When shcherbinaite (V2O5) ((100) biaxial strain, ε = -1.5%) is calculated with PBEsol0, the calculated VBM–CBM gap is 4.05 eV. Experimentally, unstrained V2O5 (orthorhombic Pmmn) has an optical gap of 2.11 eV (powder, 300 K, UV-vis diffuse reflectance). We ran hybrid DFT (HSE06) on trigonal Ga2AgAu2Y (No. 164) and found that its calculated VBM–CBM gap is 0.00 eV. When orthorhombic MoIrRuNb (No. 47) (at the lattice parameters of NbRuIrCo) is calculated with LAK, the calculated VBM–CBM gap is 0.00 eV. We ran hybrid DFT (HSE06) on orthorhombic Ni6Zr2HfMg3 (No. 71) and found that its calculated VBM–CBM gap is 0.00 eV.